When cubic GaScCs$_{2}$Br$_{6}$ (Fm$\bar{3}$m, cubic) is calculated with HSE, the calculated minimum direct energy gap is 3.33 eV.

When SrI2 (Pca21) is calculated with r²SCAN+rVV10, the calculated minimum direct energy gap is 4.47 eV.

When monoclinic InBiS$_{2}$Cl$_{2}$ (P2$_{1}$/m, monoclinic) is calculated with HSE, the calculated minimum direct energy gap is 2.82 eV.

When NaAuTe (Pnma) is calculated with HSE, the calculated minimum direct energy gap is 1.75 eV and the calculated SOC-corrected band gap is 1.57 eV.

When trigonal MgCu$_{2}$Te$_{2}$ (P$\bar{3}$m1, trigonal) is calculated with HSE, the calculated minimum direct energy gap is 1.91 eV.

We ran r²SCAN+rVV10 on SeO2 (Pbca) and found that its calculated minimum direct energy gap is 2.54 eV.

As measured, SnCsIBr2 (alloy, Pm-3m) has a band gap of 1.62 eV (diffuse reflectance). As measured, SnCsIBr2 (alloy, Pm-3m) has a band gap of 1.65 eV (optical absorption onset). We ran HSE on tetragonal SnCsIBr$_{2}$ (P4/mbm, tetragonal) and found that its calculated minimum direct energy gap is 0.85 eV and its calculated SOC-corrected band gap is 0.70 eV.

When orthorhombic calcium metaborate (Pbcn, orthorhombic) is calculated with HSE, the calculated minimum direct energy gap is 7.29 eV.

We ran HSE on ordered Cs0.2Na0.2Li0.6Cl (No. 6) and found that its calculated minimum direct energy gap is 6.49 eV.

In the lab, TaKN2 (Pbca) shows a band gap of 2.5 eV (powder, diffuse reflectance). We ran HSE on tetragonal TaKN$_{2}$ (P4/nmm, tetragonal) and found that its calculated minimum direct energy gap is 1.07 eV.

When rhombohedral BiLiSe$_{2}$ (R$\bar{3}$m, rhombohedral) is calculated with HSE, the calculated minimum direct energy gap is 1.54 eV.

When rhombohedral Rb$_{2}$Ge$_{2}$O$_{5}$ (R32, rhombohedral) is calculated with HSE, the calculated minimum direct energy gap is 5.07 eV.

Measurements on V2O5 (Pmmn) find a smallest direct gap of 2.3 eV (powder, diffuse reflectance). When B-vanadium pentoxide is calculated with HSE, the calculated minimum direct energy gap is 2.83 eV.

When Na4Mg5Se5Cl4 (Pmmn) is calculated with HSE, the calculated minimum direct energy gap is 2.85 eV.

When K2YSbSe4 (P2/m) is calculated with r²SCAN+rVV10, the calculated minimum direct energy gap is 1.71 eV.

When Tl2HgS2 (P21/c) (no spin) is calculated with r²SCAN+rVV10, the calculated minimum direct energy gap is 1.26 eV.